DFT results

Task: estimate the DFT (PBE) result for Rb2Mg2SbBi (P4mm) (+2% uniaxial strain along [001], other dimensions held).
Answer: mean distance to the nearest neighbour 3.251 Å, shortest distance from Sb to its first shell of neighbours 2.978 Å and longest distance from Sb to its first shell of neighbours 2.978 Å

Q: What does SevenNet-l3i5 (machine-learned potential) give for InAlPAs (Pmm2) (-4.5% biaxial strain in the (001) plane)?
A: The energy relative to the unstrained cell is 30.84 meV/atom and the mean in-plane stress, positive in tension is -4.472 GPa.

Task: estimate the DFT (r2SCAN) result for Cr3AgN (P-4m2).
Answer: volume 13 Å³/atom

Task: estimate the GFN1-xTB (tight binding) result for SiGe (P-3m1) (+1.6% biaxial strain in the (11-20) plane) (remark: without LO-TO splitting).
Answer: highest zone-center phonon 426 cm-1
Measurements on Si0.5Ge0.5 (diamond-type random alloy, Fd-3m) find a highest zone-centre phonon of 490 cm⁻¹ (film, 300 K, Raman scattering).